Relaxed structures from a DFT study of Sn on Ta's site in SrBi2Ta2O9 (Cmc21)

They can include metastable forms and reference structures, such as a clean host or a free molecule. Learned potentials proposed many of the starting structures, and made any amorphous part.

A periodic cell (Bi16O72SnSr8Ta15, charge -1), relaxed in r2SCAN:
112
Lattice="0 0 -11.1166 0 11.1055 -5.5583 12.5713 -2.7764 0" pbc="T T T"
O 10.438 8.416 -15.534
O 1.694 8.38 -15.403
O 6.294 8.424 -15.115
O 12.561 3.918 -14.083
O 8.622 4.57 -14.101
O 3.95 7.332 -14.105
Ta 10.469 4.182 -14.01
Ta 2.104 6.948 -14.021
Sr 0.022 9.723 -13.978
Bi 5.034 3.975 -13.518
Bi 7.543 6.764 -13.529
Bi 5.025 9.541 -13.521
O 10.432 2.686 -12.759
O 2.118 5.455 -12.767
O 10.439 8.236 -12.753
O 1.701 2.713 -12.616
O 10.876 5.494 -12.616
O 1.693 8.246 -12.608
O 6.305 2.688 -12.325
O 6.275 5.459 -12.334
O 6.3 8.233 -12.333
O 8.629 0.994 -11.333
O 12.56 1.655 -11.33
O 3.953 3.787 -11.321
O 8.623 6.551 -11.334
O 12.558 7.176 -11.292
O 3.962 9.311 -11.314
Ta 2.114 9.72 -11.258
Sr 0.016 1.38 -11.198
Ta 10.479 1.381 -11.234
Ta 2.104 4.158 -11.233
Sr 0.006 6.944 -11.201
Ta 10.473 6.932 -11.233
Bi 7.541 4.339 -10.756
Bi 7.544 -1.211 -10.749
Bi 4.986 1.568 -10.659
Bi 5.029 7.122 -10.747
O 2.153 0.075 -10.014
O 10.448 2.857 -9.969
O 2.116 5.658 -9.983
O 10.451 8.412 -9.969
O 1.665 2.88 -9.855
O 10.883 0.058 -9.844
O 10.861 5.602 -9.84
O 1.69 8.389 -9.837
O 6.28 5.649 -9.562
O 6.277 0.085 -9.549
O 6.319 2.875 -9.548
O 6.305 8.422 -9.55
O 12.55 -1.663 -8.527
Ta 10.487 -1.374 -8.451
O 8.634 -0.993 -8.548
Sn 2.089 1.418 -8.469
O 4.057 1.802 -8.544
O 12.562 3.912 -8.527
O 8.62 4.546 -8.539
Ta 2.103 6.969 -8.461
O 3.954 7.328 -8.549
Sr 0.002 4.178 -8.419
Ta 10.47 4.179 -8.449
Sr 0.009 9.725 -8.437
Bi 7.549 1.203 -7.964
Bi 5.002 3.932 -7.975
Bi 7.539 6.744 -7.968
Bi 5.031 9.54 -7.964
O 2.125 -0.142 -7.178
O 10.444 2.681 -7.197
O 2.116 5.484 -7.186
O 10.452 8.236 -7.199
O 10.877 -0.059 -7.056
O 10.876 5.49 -7.059
O 1.683 8.273 -7.067
O 1.637 2.761 -7.02
O 6.278 -0.099 -6.77
O 6.313 2.683 -6.762
O 6.272 5.456 -6.762
O 6.301 8.224 -6.775
O 8.623 0.993 -5.772
O 3.951 3.774 -5.769
O 8.63 6.549 -5.77
O 3.953 9.309 -5.794
Sr 0.014 1.375 -5.654
Ta 10.475 1.382 -5.669
O 12.55 1.66 -5.718
Ta 2.1 4.138 -5.692
Ta 10.477 6.934 -5.672
O 12.567 7.189 -5.75
Ta 2.108 9.715 -5.674
Sr 0.012 6.939 -5.649
Bi 7.549 -1.21 -5.183
Bi 5.037 1.561 -5.195
Bi 7.538 4.345 -5.2
Bi 5.033 7.111 -5.201
O 2.116 0.081 -4.406
O 10.426 2.865 -4.409
O 2.107 5.639 -4.412
O 10.876 0.052 -4.283
O 1.696 2.839 -4.268
O 10.879 5.609 -4.282
O 6.277 0.096 -3.997
O 6.3 2.87 -3.995
O 6.273 5.646 -3.992
O 8.629 -1.004 -2.995
O -0.001 1.139 -2.969
O 3.954 1.768 -2.996
Ta 10.476 -1.374 -2.893
Ta 2.105 1.401 -2.899
Sr 0.01 4.177 -2.874
Bi 7.537 1.217 -2.391
O 2.116 -0.099 -1.652
O 10.882 -0.063 -1.5
O 6.288 -0.118 -1.222

A periodic cell (Bi16O72SnSr8Ta15, charge +1), relaxed in r2SCAN with forces of up to 0.29 eV/Å left:
112
Lattice="0 0 -11.1166 0 11.1055 -5.5583 12.5713 -2.7764 0" pbc="T T T"
O 10.412 8.369 -15.483
O 1.688 8.409 -15.39
O 6.285 8.431 -15.099
O 12.567 3.929 -14.12
O 8.632 4.51 -14.088
Ta 2.09 6.996 -14.078
O 3.953 7.301 -14.114
Ta 10.488 4.145 -13.991
Sr 12.522 6.88 -13.975
Bi 5.076 4.048 -13.595
Bi 7.577 6.769 -13.489
Bi 5.004 9.49 -13.502
O 2.068 5.43 -12.846
O 10.606 2.68 -12.678
O 10.411 8.226 -12.716
O 1.737 2.676 -12.559
O 10.872 5.475 -12.602
O 1.704 8.202 -12.586
O 6.332 2.698 -12.403
O 6.306 5.449 -12.331
O 6.312 8.225 -12.31
O 4.001 3.822 -11.456
O 0.026 9.974 -11.351
O 8.606 1.068 -11.286
Ta 2.164 4.266 -11.348
O 8.638 6.517 -11.288
Sr 12.567 -1.395 -11.214
Ta 10.433 1.342 -11.193
Sr 12.564 4.113 -11.183
Ta 10.485 6.91 -11.211
O 3.962 9.215 -11.217
Ta 2.115 9.666 -11.195
O 0.142 4.248 -11.092
Bi 5.035 1.619 -10.961
Bi 7.469 -1.191 -10.74
Bi 7.547 4.338 -10.731
Bi 5.017 7.133 -10.719
O 2.232 5.73 -10.061
O 2.139 0.094 -10.009
O 10.507 2.821 -9.934
O 10.482 8.373 -9.92
O 10.823 0.004 -9.82
O 10.922 5.581 -9.836
O 1.664 8.383 -9.793
O 2.07 2.94 -9.714
O 6.168 0.125 -9.56
O 6.201 2.873 -9.583
O 6.301 5.638 -9.499
O 6.322 8.418 -9.536
O 3.406 2.439 -9.133
O 8.644 4.53 -8.555
O 12.523 -1.695 -8.545
O 8.557 -1.035 -8.509
O 0.03 6.641 -8.516
O 3.967 7.325 -8.514
Ta 10.385 -1.394 -8.427
Sn 1.926 1.237 -8.35
Sr 12.559 1.359 -8.389
Ta 10.488 4.168 -8.44
Ta 2.103 6.937 -8.442
Sr 0.007 9.736 -8.404
Bi 7.46 1.247 -8.014
Bi 5.075 4.181 -8
Bi 7.603 6.814 -7.953
Bi 5.036 9.531 -7.992
O 2.404 -0.258 -7.193
O 10.469 2.691 -7.159
O 2.125 5.392 -7.245
O 10.437 8.247 -7.155
O 10.892 5.487 -7.063
O 10.846 -0.085 -7.046
O 1.635 2.645 -6.952
O 1.706 8.238 -7.034
O 6.2 2.677 -6.857
O 6.226 -0.084 -6.781
O 6.324 5.504 -6.754
O 6.332 8.265 -6.759
O 8.589 1.01 -5.777
O 8.636 6.523 -5.781
O 3.959 9.31 -5.771
Ta 10.438 1.363 -5.67
O 12.546 1.612 -5.707
O 3.954 3.794 -5.728
Ta 2.103 4.12 -5.685
Sr 12.566 4.132 -5.657
Ta 10.489 6.922 -5.654
O 12.557 7.183 -5.735
Ta 2.123 9.725 -5.689
Sr 12.52 -1.389 -5.56
Bi 7.527 -1.197 -5.231
Bi 5.014 1.601 -5.186
Bi 7.613 4.375 -5.176
Bi 5.049 7.118 -5.198
O 2.102 5.66 -4.46
O 2.1 0.083 -4.413
O 10.418 2.805 -4.355
O 10.831 0.029 -4.271
O 10.854 5.567 -4.276
O 1.711 2.849 -4.223
O 6.264 0.095 -4.009
O 6.341 2.857 -4.025
O 6.324 5.657 -3.988
O 8.606 -1.021 -2.972
O 3.967 1.766 -2.973
O 12.563 -1.613 -2.923
Ta 10.449 -1.381 -2.869
Ta 2.118 1.411 -2.889
Sr 12.552 1.379 -2.901
Bi 7.54 1.205 -2.493
O 2.115 -0.122 -1.657
O 10.867 -0.046 -1.478
O 6.268 -0.056 -1.24

A periodic cell (Bi16O72SnSr8Ta15, atomic moments summing to 0.9 μB), relaxed in r2SCAN with forces of up to 0.14 eV/Å left:
112
Lattice="0 0 -11.1166 0 11.1055 -5.5583 12.5713 -2.7764 0" pbc="T T T"
O 10.413 8.414 -15.532
O 1.698 8.386 -15.402
O 6.28 8.421 -15.097
O 12.556 3.916 -14.099
O 8.613 4.559 -14.107
O 3.95 7.336 -14.105
Ta 10.471 4.175 -14.011
Ta 2.098 6.95 -14.023
Sr 0.009 9.711 -13.983
Bi 5.027 3.963 -13.495
Bi 7.53 6.767 -13.515
Bi 5.014 9.532 -13.508
O 10.426 2.689 -12.758
O 2.113 5.46 -12.772
O 10.425 8.239 -12.749
O 1.704 2.719 -12.625
O 10.863 5.496 -12.622
O 1.69 8.253 -12.615
O 6.311 2.675 -12.306
O 6.269 5.452 -12.323
O 6.287 8.226 -12.321
O 8.626 0.983 -11.336
O 12.556 1.658 -11.329
O 3.95 3.777 -11.33
O 8.61 6.549 -11.312
O 12.557 7.186 -11.307
O 3.956 9.292 -11.303
Ta 2.107 9.728 -11.263
Sr 0.009 1.386 -11.212
Ta 10.48 1.381 -11.232
Ta 2.101 4.163 -11.236
Sr 0.001 6.949 -11.207
Ta 10.466 6.933 -11.232
Bi 7.544 4.354 -10.751
Bi 7.536 -1.229 -10.736
Bi 5.024 1.558 -10.725
Bi 4.986 7.126 -10.735
O 2.21 0.092 -10.006
O 10.439 2.854 -9.965
O 2.122 5.664 -9.988
O 10.45 8.41 -9.966
O 1.651 2.884 -9.862
O 10.876 0.052 -9.847
O 10.86 5.605 -9.845
O 1.679 8.398 -9.845
O 6.267 0.083 -9.536
O 6.332 2.862 -9.538
O 6.218 5.599 -9.523
O 6.299 8.391 -9.545
O 12.54 -1.682 -8.539
Ta 10.491 -1.379 -8.45
O 8.627 -0.994 -8.532
Sn 2.061 1.434 -8.472
O 4.042 1.923 -8.517
O 12.553 3.929 -8.544
Ta 10.467 4.188 -8.451
O 8.617 4.559 -8.55
Ta 2.08 6.986 -8.467
O 3.942 7.338 -8.547
Sr 12.557 1.42 -8.436
Sr 0.006 9.741 -8.44
Bi 7.598 1.141 -7.953
Bi 7.537 6.75 -7.971
Bi 5.113 3.875 -7.926
Bi 5.01 9.51 -7.944
O 2.158 -0.122 -7.181
O 10.451 2.688 -7.192
O 2.065 5.505 -7.197
O 10.484 8.243 -7.197
O 10.89 -0.052 -7.065
O 10.879 5.499 -7.064
O 1.678 8.289 -7.071
O 1.603 2.772 -7.029
O 6.28 -0.115 -6.753
O 6.264 5.415 -6.781
O 6.294 8.201 -6.763
O 6.363 2.64 -6.732
O 3.96 3.829 -5.918
O 8.632 0.964 -5.782
O 8.617 6.556 -5.8
O 3.948 9.293 -5.8
Ta 10.474 1.381 -5.672
O 12.56 1.663 -5.693
Ta 2.08 4.155 -5.716
Sr 0.009 6.949 -5.657
Ta 10.465 6.936 -5.674
Ta 2.101 9.727 -5.666
O 0.002 9.972 -5.72
Sr 0.011 1.378 -5.645
Bi 7.548 -1.251 -5.177
Bi 5.075 1.502 -5.163
Bi 4.999 7.114 -5.164
Bi 7.566 4.321 -5.131
O 2.122 0.084 -4.407
O 10.404 2.863 -4.412
O 2.134 5.647 -4.423
O 10.872 0.052 -4.285
O 1.769 2.853 -4.283
O 10.86 5.607 -4.29
O 6.287 0.072 -3.992
O 6.304 2.862 -3.98
O 6.27 5.645 -3.992
O 8.624 -1.013 -2.977
O 0.013 1.164 -2.99
O 3.977 1.746 -2.966
Ta 10.48 -1.369 -2.893
Ta 2.119 1.401 -2.897
Sr 0.018 4.167 -2.879
Bi 7.559 1.182 -2.367
O 2.108 -0.09 -1.645
O 10.883 -0.056 -1.507
O 6.27 -0.119 -1.199

A periodic cell (Bi16O72SnSr8Ta15, charge +1), relaxed in r2SCAN with forces of up to 0.24 eV/Å left:
112
Lattice="0 0 -11.1166 0 11.1055 -5.5583 12.5713 -2.7764 0" pbc="T T T"
O 10.474 8.413 -15.559
O 1.709 8.375 -15.408
O 6.24 8.701 -15.214
O 12.561 3.913 -14.101
O 8.636 4.592 -14.075
O 3.964 7.282 -14.139
Ta 10.48 4.163 -14.003
Ta 2.088 6.934 -14.031
Sr 0.011 9.702 -13.986
Bi 5.081 4.112 -13.625
Bi 7.634 6.77 -13.438
Bi 4.907 9.49 -13.372
O 10.461 2.66 -12.761
O 2.105 5.436 -12.786
O 10.387 8.219 -12.779
O 1.714 2.689 -12.608
O 10.888 5.484 -12.619
O 1.707 8.216 -12.608
O 6.303 2.696 -12.426
O 6.322 5.438 -12.34
O 6.314 8.19 -12.282
O 3.977 3.827 -11.417
O 8.649 0.93 -11.317
O 0.034 4.394 -11.286
O 8.633 6.541 -11.331
O 12.567 7.207 -11.329
Sr 0.032 1.375 -11.189
Ta 10.487 1.355 -11.225
Ta 2.099 4.164 -11.239
Sr 0.006 6.919 -11.209
Ta 10.498 6.938 -11.238
O 3.947 9.247 -11.237
Ta 2.09 9.708 -11.238
Bi 7.699 -1.507 -11.014
Bi 4.917 1.772 -10.996
Bi 7.583 4.322 -10.763
Bi 5.012 7.088 -10.723
O 2.182 0.073 -10.049
O 10.444 2.854 -9.994
O 2.172 5.664 -9.997
O 10.441 8.415 -9.975
O 10.885 5.607 -9.851
O 10.911 0.044 -9.841
O 1.813 2.856 -9.833
O 1.654 8.382 -9.834
O 6.24 2.916 -9.68
O 6.297 5.626 -9.541
O 6.288 8.402 -9.54
O 5.124 0.653 -8.904
O 8.59 -1.025 -8.701
O 12.569 3.874 -8.552
O 8.63 4.539 -8.574
O 12.561 -1.673 -8.501
Ta 10.43 -1.379 -8.473
Sn 2.068 1.339 -8.476
Ta 10.492 4.164 -8.47
Ta 2.087 6.962 -8.46
O 3.948 7.38 -8.528
O 4.173 1.668 -8.393
Sr 0.034 4.127 -8.41
Sr 0.003 9.738 -8.435
Bi 5.117 4.053 -7.998
Bi 7.619 6.735 -8.021
Bi 5.013 9.515 -7.956
Bi 7.461 1.189 -7.849
O 2.222 -0.233 -7.23
O 10.463 2.679 -7.218
O 2.114 5.464 -7.197
O 10.5 8.223 -7.211
O 10.817 -0.085 -7.073
O 10.873 5.477 -7.069
O 1.647 8.251 -7.073
O 1.764 2.711 -7.026
O 6.348 2.722 -6.782
O 6.329 5.471 -6.804
O 6.377 8.241 -6.805
O 6.263 -0.189 -6.68
O 8.582 1.051 -5.895
O 3.93 9.255 -5.869
O 12.522 1.581 -5.752
O 8.63 6.643 -5.796
O 0.01 9.955 -5.753
Sr 12.569 -1.358 -5.661
Ta 10.465 1.385 -5.694
O 4.002 3.818 -5.699
Ta 2.156 4.128 -5.698
Sr 0.011 6.895 -5.658
Ta 10.513 6.917 -5.68
Ta 2.095 9.697 -5.695
Bi 7.594 4.413 -5.177
Bi 5.025 7.203 -5.159
Bi 7.513 -1.257 -5.139
Bi 5.041 1.617 -5.109
O 2.121 0.092 -4.438
O 10.408 2.856 -4.422
O 2.073 5.627 -4.431
O 10.771 0.051 -4.288
O 1.716 2.84 -4.277
O 10.869 5.591 -4.296
O 6.342 2.946 -4.016
O 6.325 5.74 -3.988
O 6.296 0.101 -3.909
O 0.002 1.164 -3.002
O 3.967 1.778 -2.999
Ta 10.481 -1.38 -2.884
Ta 2.103 1.405 -2.906
Sr 0.012 4.157 -2.894
O 8.607 -1.055 -2.824
Bi 7.598 1.162 -2.337
O 2.118 -0.119 -1.687
O 10.915 -0.07 -1.498
O 6.311 -0.101 -1.011

A periodic cell (Bi36O162SnSr18Ta35, charge +1), relaxed in r2SCAN:
252
Lattice="12.5713 8.3291 0 12.5713 -8.3291 0 0 0 -16.6749" pbc="T T T"
Bi 5.053 1.623 -16.533
Bi 7.497 -1.18 -16.295
Bi 17.591 -1.172 -16.311
Bi 20.082 1.565 -16.33
Bi 17.593 4.35 -16.317
Bi 7.538 4.365 -16.318
O 14.802 -2.608 -15.618
O 2.136 0.085 -15.559
O 10.505 -2.719 -15.519
O 22.985 0.065 -15.512
O 10.456 2.845 -15.523
O 14.696 2.867 -15.545
O 10.85 -5.527 -15.396
O 10.884 0.044 -15.412
O 14.273 0.073 -15.394
O 10.857 5.596 -15.408
O 14.281 5.608 -15.397
O 14.648 -5.395 -15.305
O 6.21 2.895 -15.164
O 6.272 -2.666 -15.104
O 18.856 -2.66 -15.093
O 6.195 0.141 -15.133
O 18.879 0.107 -15.117
O 18.838 2.883 -15.123
O 15.974 -5.875 -14.721
O 12.534 -7.243 -14.125
O 12.596 -1.65 -14.11
O 8.622 -1.015 -14.147
O 16.54 -0.999 -14.101
O 21.153 1.75 -14.077
O 12.572 3.931 -14.093
O 8.611 4.538 -14.119
O 16.523 4.543 -14.101
Sr 12.565 -4.158 -13.971
Ta 10.466 -1.376 -14.026
Ta 14.683 -1.38 -14.024
Sr 12.576 1.395 -13.992
Ta 22.984 1.393 -14.007
Ta 10.455 4.164 -14.018
Ta 14.671 4.17 -14.014
Sr 12.538 6.872 -13.998
Sn 1.938 1.253 -13.921
Bi 17.652 -4.155 -13.564
Bi 7.477 1.236 -13.564
Bi 7.53 -4.333 -13.52
Bi 5 -1.606 -13.509
Bi 20.153 -1.509 -13.515
Bi 17.599 1.222 -13.519
O 10.457 -2.859 -12.752
O 14.69 -2.906 -12.806
O 14.685 2.663 -12.773
O 2.411 -0.22 -12.737
O 23.005 -0.088 -12.741
O 10.462 2.69 -12.749
O 10.863 -5.622 -12.625
O 10.877 -0.066 -12.633
O 14.283 -0.08 -12.617
O 10.865 5.488 -12.623
O 14.276 5.457 -12.595
O 14.199 -5.659 -12.538
O 6.199 2.666 -12.429
O 6.297 -2.877 -12.319
O 18.889 -2.823 -12.326
O 6.247 -0.093 -12.346
O 18.892 -0.076 -12.334
O 18.846 2.681 -12.331
O 8.611 1.01 -11.355
O 12.602 7.213 -11.364
O 8.616 -4.549 -11.345
O 16.521 -4.526 -11.32
Ta 14.675 -4.203 -11.254
O 12.548 -3.918 -11.301
O 21.212 -1.77 -11.318
O 16.526 1.001 -11.334
O 12.572 1.616 -11.314
Ta 10.468 -4.171 -11.236
O 3.963 -1.875 -11.22
Sr 12.573 -1.4 -11.211
Ta 10.457 1.367 -11.245
Ta 14.672 1.372 -11.241
Sr 12.565 4.132 -11.219
Ta 10.494 6.926 -11.23
Ta 14.695 6.906 -11.213
Sr 12.522 -6.934 -11.137
Bi 7.525 -1.201 -10.762
Bi 20.119 1.577 -10.755
Bi 17.603 -1.2 -10.742
Bi 5.022 1.594 -10.737
Bi 17.587 4.339 -10.736
Bi 7.584 4.366 -10.72
O 10.434 -2.7 -9.961
O 14.665 -2.679 -10.006
O 2.108 0.073 -9.96
O 23.054 0.071 -9.953
O 10.455 2.851 -9.974
O 14.685 2.869 -9.987
O 10.859 0.049 -9.851
O 10.916 5.608 -9.85
O 10.85 -5.497 -9.835
O 14.275 -5.479 -9.811
O 14.271 0.062 -9.842
O 14.219 5.6 -9.824
O 18.861 -2.672 -9.555
O 6.263 0.097 -9.555
O 18.879 0.096 -9.554
O 6.314 2.881 -9.576
O 6.312 -2.695 -9.542
O 18.853 2.856 -9.529
O 8.613 -1.003 -8.552
O 16.526 -1.014 -8.575
O 3.957 1.777 -8.557
O 8.638 4.57 -8.607
O 16.514 4.557 -8.56
O 12.574 -7.172 -8.518
Ta 14.678 -6.922 -8.453
O 12.564 -1.627 -8.53
Ta 10.462 -1.375 -8.46
Ta 14.676 -1.385 -8.478
O 21.189 1.758 -8.535
O 12.561 3.897 -8.513
Ta 10.491 4.172 -8.458
Ta 14.666 4.188 -8.469
Ta 10.463 -6.924 -8.44
Sr 12.575 -4.151 -8.431
Sr 12.566 1.381 -8.444
Sr 12.573 6.967 -8.413
Bi 7.54 -4.331 -7.979
Bi 17.615 -4.324 -7.976
Bi 5.037 -1.558 -7.988
Bi 20.127 -1.538 -7.983
Bi 7.557 1.205 -7.981
Bi 17.617 1.229 -7.986
O 14.689 -2.879 -7.221
O 10.457 -2.847 -7.172
O 2.12 -0.087 -7.191
O 23.03 -0.075 -7.175
O 10.425 2.702 -7.186
O 14.693 2.685 -7.217
O 10.875 -5.603 -7.059
O 14.281 -0.066 -7.069
O 10.865 -0.049 -7.072
O 10.868 5.5 -7.068
O 14.27 5.488 -7.059
O 14.282 -5.621 -7.043
O 6.304 -2.861 -6.774
O 18.863 -2.858 -6.788
O 6.283 -0.096 -6.781
O 18.885 -0.076 -6.783
O 6.313 2.685 -6.801
O 18.841 2.696 -6.769
O 8.623 -4.545 -5.761
O 16.54 -4.54 -5.785
O 3.955 -1.777 -5.772
O 21.199 -1.766 -5.776
O 8.623 0.993 -5.779
O 16.522 1.007 -5.777
O 12.566 1.635 -5.77
O 12.573 7.186 -5.751
Ta 10.471 -4.177 -5.676
Ta 14.689 -4.171 -5.686
O 12.58 -3.921 -5.738
Ta 2.109 -1.396 -5.676
Sr 12.566 -1.396 -5.683
Ta 10.471 1.375 -5.68
Ta 14.68 1.402 -5.717
Ta 10.477 6.93 -5.671
Sr 12.587 -6.945 -5.647
Sr 12.571 4.16 -5.65
Bi 7.548 -1.229 -5.218
Bi 17.622 -1.198 -5.213
Bi 5.057 1.56 -5.218
Bi 20.122 1.579 -5.2
Bi 17.593 4.346 -5.207
Bi 7.58 4.355 -5.223
O 14.713 -2.659 -4.453
O 10.459 -2.72 -4.38
O 2.121 0.092 -4.417
O 23.032 0.075 -4.389
O 10.459 2.85 -4.405
O 14.687 2.872 -4.434
O 10.881 -5.505 -4.289
O 14.298 -5.477 -4.27
O 10.865 0.046 -4.284
O 14.254 0.09 -4.301
O 10.88 5.603 -4.29
O 14.27 5.616 -4.282
O 6.305 -2.693 -4.002
O 18.87 -2.68 -4.017
O 6.295 0.082 -4.017
O 18.88 0.104 -4.003
O 6.346 2.858 -4.04
O 18.842 2.875 -3.998
O 12.582 -7.17 -2.962
O 12.588 -1.619 -3.017
Ta 14.669 -1.301 -2.975
O 8.642 -1.043 -2.963
O 16.528 -0.978 -3.017
O 3.974 1.767 -2.994
O 21.205 1.793 -2.989
O 12.574 3.924 -2.974
O 8.627 4.56 -3.012
O 16.522 4.559 -3.005
Ta 10.477 -6.921 -2.9
Sr 12.576 -4.155 -2.914
Ta 10.499 -1.38 -2.894
Ta 2.124 1.408 -2.897
Sr 12.564 1.416 -2.878
Ta 10.473 4.182 -2.897
Ta 14.672 4.182 -2.9
Sr 12.58 6.957 -2.875
Bi 17.657 -4.293 -2.512
Bi 7.587 1.187 -2.47
Bi 7.52 -4.314 -2.449
Bi 5.019 -1.568 -2.43
Bi 20.135 -1.55 -2.418
Bi 17.61 1.225 -2.432
O 14.669 -2.852 -1.724
O 14.694 2.681 -1.652
O 10.618 -2.853 -1.581
O 2.113 -0.089 -1.645
O 23.035 -0.059 -1.611
O 10.459 2.698 -1.629
O 10.906 -5.585 -1.502
O 14.302 -5.618 -1.481
O 10.893 -0.052 -1.51
O 14.271 -0.07 -1.509
O 10.872 5.504 -1.514
O 14.268 5.49 -1.503
O 6.266 -0.054 -1.253
O 6.354 2.708 -1.297
O 6.294 -2.855 -1.225
O 18.853 -2.853 -1.24
O 18.888 -0.065 -1.217
O 18.843 2.706 -1.226
O 16.573 -4.509 -0.361
Ta 14.741 -4.048 -0.253
O 8.632 -4.499 -0.213
O 3.953 -1.775 -0.243
O 21.19 -1.786 -0.237
O 8.626 1 -0.232
O 16.523 0.987 -0.223
O 12.578 1.632 -0.197
O 12.562 7.179 -0.184
Sr 12.578 -6.958 -0.129
Ta 10.458 -4.2 -0.108
Ta 2.109 -1.396 -0.115
Sr 12.569 -1.407 -0.087
Ta 10.471 1.372 -0.124
Ta 14.671 1.378 -0.121
Sr 12.574 4.155 -0.099
Ta 10.471 6.931 -0.118
O 12.72 -4.053 -0.004
